Calculated properties

Task: estimate the MN12-L result for ZrTiO4 (Pmma) (2 + 2 superlattice).
Answer: calculated band gap E_g 2.7 eV
Experimentally, ZrTiO4 (alloy, Pbcn) has a band gap of 3.65 eV (diffuse reflectance at room temperature).

Q: What does DFT (LDA) give for Ag2AuIn (P3m1)?
A: The Debye temperature Θ_D from the average sound velocity is 199.6 K.

Task: estimate the PBEsol+SOC result for Fe1 Rh1 Ti2 (Fm3̄m).
Answer: near-Fermi-level density of states (DOS, window half-width ≈ 0.4 eV) 0.967 states/eV per atom, maximum atom-resolved spin moment 0.748 Bohr magnetons and maximum absolute local orbital moment 0.009 Bohr magnetons

Q: What does MACE-MPA-0 (machine-learned potential) give for Co1 Mo1 Ti2 (P4/mmm)?
A: The compression modulus is 160 GPa.

Task: estimate the RPA@r²SCAN result for KScO2 (P63/mmc).
Answer: formation energy from the elements -3.1 eV per atom

Task: estimate the DFT (LDA) result for La1 N1 Ni1 Si1 (P4/nmm) (remark: doubtful: it includes the strain energy of another functional's geometry).
Answer: formation energy from the elements -1.3 eV per atom

Q: What does SCAN+rVV10 give for ZrNbC (P-3m1) (4 + 4 superlattice)?
A: The calculated band gap E_g is 0.0 eV.

Task: estimate the MACE-MPA-0 (machine-learned potential) result for Al1 In1 Se2 (P4/mmm) (superlattice, 1/1 stacking).
Answer: Hill shear modulus 20.24 GPa, VRH Young's modulus 52.87 GPa, Hill-averaged Poisson ratio 0.306, isotropic aggregate V_P 3.695 km/s, speed of sound (shear waves, polycrystal) 1.953 km/s and Debye temperature Θ_D from the average sound velocity 227.1 K

Task: estimate the rSCAN result for Au1 Zn2 (Fm3̄m).
Answer: formation energy from the elements -0.1 eV per atom

Q: What does HISS give for Bi1 Ni3 (Pm3̄m)?
A: The near-Fermi-level density of states (DOS, window half-width ≈ 0.4 eV) is 0.499 states/eV per atom.

Q: What does DFT-r2SCAN give for Zr2TeSe (Pmc21)?
A: The near-Fermi-level density of states (DOS, window half-width ≈ 0.4 eV) is 0.395 states/eV per atom.

Task: estimate the r²SCAN+D3(BJ) result for Ga2BiAs (P-4m2).
Answer: average volume per atom 27 Å^3/atom

Q: What does DFT-r2SCAN give for Gd2SbO2 (I4/mmm)?
A: The total magnetic moment per atom is 2.8 Bohr magnetons per atom.

Task: estimate the optPBE-vdW result for Au1 Ba1 P1 (I4̄m2) (remark: doubtful: it includes the strain energy of another functional's geometry).
Answer: formation energy from the elements -0.9 eV per atom

Task: estimate the WC result for Ag1 In1 Se2 (R3̄m) (remark: doubtful: the average over energy may be far from the value at the Fermi level itself, and can even change the other way).
Answer: near-Fermi-level density of states (DOS, window half-width ≈ 0.4 eV) 0.360 states/eV per atom

Q: What does AM05 give for TaVPd (P21/m) (2 + 2 superlattice)?
A: The near-Fermi-level density of states (DOS, window half-width ≈ 0.4 eV) is 0.920 states/eV per atom.